Computed values

Crystal; Symmetry; Case; Theory; Remark; Result; measured
Co5Si; P-62m, hexagonal; -; PET-OMat-S (machine-learned potential); without LO-TO splitting; highest-frequency Γ mode without LO–TO splitting 334 cm⁻¹; -
C4Cl6Ge2O4Ru; P21/c, monoclinic; pressure: 2 GPa; r²SCAN+D3(BJ); doubtful; electron effective mass 8.39 m_e; -
RbErS2; R-3m, rhombohedral; -; SOGGA; doubtful: the cell may not be fully relaxed; atomic volume 26 Å³/atom; volume = 26.67 Å³/atom (293 K, diffraction)
KCdGeO3F; P-6m2, hexagonal; -; LAK; doubtful; direction-averaged hole mass mh (harmonic mean) 3.189 m_e; -
MnCoZn2; I4/mmm, tetragonal; pressure: 6 GPa; PBEsol; -; atomic volume 12 Å³/atom; -
InGaAsSb; P4/mmm, tetragonal; pressure: 1 GPa; BEEF-vdW; -; "near-Fermi-level density of states (DOS, window half-width ≈ 0.2 eV) 0.608 states/eV per atom; Fermi-surface average of vF 7.712 10⁵ m/s"; -
NiCu4Ag2In2; C2/m, monoclinic; -; SOGGA; -; near-Fermi-level density of states (DOS, window half-width ≈ 0.2 eV) 0.362 states/eV per atom; -
Hf2Nb2WC5; R3m, rhombohedral; (0001) biaxial strain, ε = +1.6%; TM; -; near-Fermi-level density of states (DOS, window half-width ≈ 0.2 eV) 0.277 states/eV per atom; -